AgCuAs2S2 [Pmc21]
functional: PET-OMAD-S (machine-learned potential)
min. optical phonon freq. at Γ (imag. as negative): 28.79 cm⁻¹

high quartz (SiO2), +1.5% uniaxial strain along [1-100], other dimensions held
functional: PBEsol
average nearest-neighbour interatomic distance: 1.622 Å
minimum first-shell distance around Si: 1.621 Å
longest Si–neighbour distance in the first coordination sphere: 1.623 Å

barium titanium tin oxide (Ba2TiSnO6) [#25]
functional: HSE06
calculated minimum vertical band gap: 3.788 eV

tantalum niobium vanadium carbide (TaNbVC2) [#160]
functional: PET-OMAD-S (machine-learned potential)
incompressibility: 230 GPa

trigonal Te [P3121]
functional: PBE+D3(BJ)
cell volume per atom: 32.1 Å3/atom
observed: volume 33.99 Å³/atom (diffraction)

simple cubic Ge
functional: PBE
cell volume per atom: 19.9 Å3/atom
observed: Ge (Fd-3m): volume 22.63 Å³/atom (diffraction)

NiSb2O4 [P42/mbc]
functional: r2SCAN
remark: not the ground state
calculated band gap: 1.51 eV

bismuth titanium oxide (Bi4Ti3O12) [#12], +0.8% biaxial strain in the (001) plane
functional: PBE
calculated band gap: 1.79 eV
observed: unstrained Bi4Ti3O12 (phase not stated): band gap 2.9 eV (photocatalyst sample)

Ir3Ge7-type Mo3Sb7, +1.5% uniaxial strain along [111]
functional: TPSS
average DOS within approximately ±0.4 eV of the Fermi level: 0.834 states/eV per atom

PbGeBiAs [#160], +0.75% biaxial strain in the (10-10) plane
functional: LDA
cell volume per atom: 27.4 Å3/atom

HfZrO4 [P-4m2], +2% biaxial strain in the (001) plane
functional: HSE06@PBE
calculated minimum vertical band gap: 5.996 eV

intermetallic NbMoRuCo [#47]
functional: LDA
calculated band gap: 0.00 eV

molybdenum platinum silicide (MoPt2Si3) [#26]
functional: r2SCAN
cell volume per atom: 14.7 Å3/atom
observed: volume 14.57 Å³/atom (293 K, diffraction)

GeSc4Te7 [#164]
functional: rev-vdW-DF2
remark: doubtful
c lattice constant: 23.71 Å

B4N3P [#38]
functional: vdW-DF2
conduction-band effective mass: 0.41 mₑ

manganese cobalt boride (MnCoB2) [#119]
functional: PBEsol
ρ: 7.214 g cm⁻³
average nearest-neighbour interatomic distance: 1.945 Å
lattice parameter a: 2.918 Å
c lattice constant: 14.65 Å
mean distance d_avg of the 7 nearest atoms from the Mn site: 2.154 Å

Ga3TeSe2 [Cm], -2.4% biaxial strain in the (001) plane
functional: PBE+D3(BJ)
cell volume per atom: 25.3 Å3/atom

Na2CaSiO4 [I-42m]
functional: PBEsol
cell volume per atom: 12.6 Å3/atom
observed: Na2CaSiO4 (P213): volume 13.08 Å³/atom (diffraction)

Hg2SSe [R-3m]
functional: r2SCAN
avg. Fermi velocity v_F: 5.231 10⁵ m/s

ZnSnGe2O4 [#107]
functional: HSE06
calculated band gap: 1.42 eV

Mg2FeClBr5 [#156]
functional: rVV10
average DOS within approximately ±0.2 eV of the Fermi level: 0.349 states/eV per atom
spin polarization near E_F: -100 %
largest single-site spin moment (m_max): 3.474 Bohr magnetons

wurtzite BP [P63mc], +1% biaxial strain in the (0001) plane, other dimensions held
functional: LDA
min. optical phonon freq. at Γ (imag. as negative): 216.9 cm⁻¹

manganese zirconium titanium oxide (Mn2ZrTiO6) [#146], +3.6% biaxial strain in the (0001) plane, other dimensions held
functional: LDA+U
remark: not the ground state
largest single-site spin moment (m_max): 4.606 Bohr magnetons

Sn2Sc2SeTe4 [#8]
functional: mBJ
directional harmonic mean hole mass ⟨1/m_h*⟩⁻¹: 0.262 mₑ

potassium silver fluoride (KAgF2) [#164]
functional: r2SCAN
conduction-band effective mass: 0.58 mₑ

MgPb [R-3m], on the lattice of InPb
functional: PBE
remark: doubtful
avg. Fermi velocity v_F: 10.49 10⁵ m/s

TaRuO4 [Pmn21]
functional: PBEsol
ρ: 8.596 g cm⁻³
average nearest-neighbour interatomic distance: 1.927 Å
lattice parameter a: 3.078 Å
b: 9.381 Å
c lattice constant: 4.630 Å
mean distance d_avg of the 6 nearest atoms from the Ru site: 2.013 Å

yttrium scandium aluminum nitride (YSc2AlN4) [#10]
functional: PET-MAD-S 1.6+D3(BJ) (machine-learned potential)
incompressibility: 190 GPa

Cd3Hg3Se2Te4 [#156]
functional: PET-MAD-S 1.6 (machine-learned potential)
incompressibility: 41 GPa

hafnium titanium zirconium oxide (HfTiZr2O8) [#111], +3% uniaxial strain along [001]
functional: PBE
remark: doubtful
directional harmonic mean hole mass ⟨1/m_h*⟩⁻¹: 2.886 mₑ

γ-InSe [R3m], +1% biaxial strain in the (0001) plane
functional: PET-MAD-S 1.6+D3(BJ) (machine-learned potential)
remark: without LO-TO splitting
top zone-centre optical mode: 230 cm⁻¹
observed: unstrained InSe (γ (3R), R3m): highest zone-centre phonon 225 cm⁻¹ (single crystal, A1 nonpolar mode, Raman scattering)

Al3AsSb2 [#44], +0.8% biaxial strain in the (001) plane
functional: LDA
lattice parameter a: 4.257 Å
b: 12.76 Å
c lattice constant: 5.907 Å
ρ: 4.134 g cm⁻³
average nearest-neighbour interatomic distance: 2.526 Å
minimum first-shell distance around Sb: 2.639 Å